Compound, Space group, Case, Method, Remark, Result, experiment
PbSbO2I, P21/m, "(010) surface, 10.6 Å film", DFT-HSE06, -, calculated band gap 3.2 eV, "bulk PbSbO2I (alloy, I4/mmm): band gap 2.48 eV (UV/Vis diffuse reflectance)"
tetragonal HfTaAu, P4/nmm, -, DFT-HSE06, doubtful: it includes the strain energy of another functional's geometry, energy of formation -0.3 eV per atom, -
tetragonal W2RuNi, P4/mmm, -, DFT-HSE06, -, density of states within about 0.4 eV of the Fermi level 0.421 states/eV per atom, -
monoclinic Zr3Nb2CN4, Cm, "Nb-site W (WNb) (next to 3 C and 3 N), substitution level 1/6", MS-B86bl, -, density of states within about 0.4 eV of the Fermi level 0.322 states/eV per atom, -
tetragonal KAcCl4, P4/mmm, "neutral Cl vacancy (VCl), 24-atom cell, chemical potentials of the pure elements", MACE-MPA-0 (machine-learned potential), -, defect formation energy 3.8 eV, -
cubic Ba2TaNbO6, Fm-3m, -, mBEEF, -, energy of formation -3.1 eV per atom, -
Co2PdSi2, P4/mbm, "(100) surface, 13.2 Å film", DFT-PBEsol, -, work function 4.9 eV, -
hexagonal SrNiCuSi, P-6m2, "Cu-site Ag (AgCu), substitution level 1/8", PET-OMAD-S (machine-learned potential), -, substitution energy 0.5 eV, -
NiCuTe, F-43m, "(110) surface, 8.2 Å film", DFT-HSE06, -, calculated band gap 0.0 eV, -
hexagonal MgLaCu, P-62m, "neutral Cu vacancy (VCu) (9-fold site), calculated in a cell of 27 atoms", DFT-HSE06, -, density of states within about 0.4 eV of the Fermi level 0.756 states/eV per atom, -
monoclinic Au3Cu7(100) surface, C2/m, 6.6 Å thick film, r²SCAN-L, -, calculated band gap 0.0 eV, -
hexagonal LaAu2In, P6_3/mmc, -, DFT-PBEsol, -, elastic constant C33 141.1 GPa; elastic constant C44 29.74 GPa; Poisson's ratio (Hill average) 0.351; longitudinal speed of sound in a polycrystal 3.386 km/s; transverse speed of sound in a polycrystal 1.622 km/s; elastic Debye temperature 190.8 K, -